{"compound": "NbCu3Al", "space_group": "Cmcm", "system": "+0.75% uniaxial strain along [001]", "method": "GGA-PBEsol", "volume [Å3/atom]": 13}
{"compound": "Ga7AlTeSe7", "space_group": "P3m1", "system": "-0.5% uniaxial strain along [1-100]", "method": "r2SCAN+D3(BJ)", "volume [Å3/atom]": 25}
{"compound": "In3Ga4Sb3As4", "space_group": "R3m", "method": "PET-OMat-S (machine-learned potential)", "volume [Å3/atom]": 29}
{"compound": "BaCaAl2O5", "space_group": "Cm", "method": "MACE-MPA-0 (machine-learned potential)", "volume [Å3/atom]": 13}
{"compound": "Ta2WCo9", "space_group": "R3m", "method": "LDA", "volume [Å3/atom]": 11}
{"compound": "ZnGaSnAs3", "space_group": "Imm2", "method": "r²SCAN", "volume [Å3/atom]": 25}
{"compound": "hexagonal WC", "space_group": "P-6m2", "system": "+1.5% uniaxial strain along [11-20]", "method": "PET-OMat-S (machine-learned potential)", "volume [Å3/atom]": 11, "expt.": "unstrained WC (P-6m2): volume = 10.32 Å³/atom (diffraction)"}
{"compound": "ScAl5B2N8", "space_group": "P3m1", "method": "r²SCAN", "volume [Å3/atom]": 10}
{"compound": "SnPb2Si13", "space_group": "P-42m", "system": "-1.2% biaxial strain in the (001) plane", "method": "GFN1-xTB (tight binding)", "volume [Å3/atom]": 24}
{"compound": "Bi2Te3", "space_group": "Fdd2", "method": "PET-OMat-S (machine-learned potential)", "remark": "doubtful: it relaxed to a cell whose proportions differ from the given one's by over 8%", "volume [Å3/atom]": 39, "expt.": "Bi2Te3 (R-3m): volume = 33.87 Å³/atom (diffraction)"}
{"compound": "In2Al4N3As3", "space_group": "Cm", "method": "r²SCAN", "volume [Å3/atom]": 17}
{"compound": "YOs2Ge2", "space_group": "I4/mmm", "method": "MACE-MPA-0 (machine-learned potential)", "volume [Å3/atom]": 18}
{"compound": "NiAu2CuSn4", "space_group": "C2/m", "method": "HSE", "volume [Å3/atom]": 20}
{"compound": "Ru2CuAl6", "space_group": "C2/m", "system": "-1.2% uniaxial strain along [100]", "method": "r²SCAN", "volume [Å3/atom]": 14}
{"compound": "Nb6Si2BC", "space_group": "C2/m", "method": "PET-OMat-S (machine-learned potential)", "volume [Å3/atom]": 15}
{"compound": "In3GaNSb3", "space_group": "Pm", "method": "GGA-PBEsol", "volume [Å3/atom]": 27}
{"compound": "ScZn3AlO6", "space_group": "R3m", "system": "at 1.5 GPa", "method": "GGA-PBEsol", "volume [Å3/atom]": 11}
{"compound": "Be2CuGaTe4", "space_group": "I-42m", "method": "r²SCAN", "volume [Å3/atom]": 25}
{"compound": "ZrWMn4", "space_group": "F-43m", "method": "GGA-PBEsol", "volume [Å3/atom]": 13}
{"compound": "Cd4ZnSTe4", "space_group": "R3m", "method": "HISS", "volume [Å3/atom]": 31}
{"compound": "PdIn3Bi3", "space_group": "I4mm", "method": "GGA-PBEsol", "volume [Å3/atom]": 26}
{"compound": "Y4Ga3Sn", "space_group": "Pmm2", "method": "GGA-PBEsol", "volume [Å3/atom]": 24}
{"compound": "Mg2Hf2Sc", "space_group": "I4/mmm", "method": "GGA-PBEsol", "volume [Å3/atom]": 22}
{"compound": "alpha-NiMoO4", "method": "r²SCAN", "volume [Å3/atom]": 12}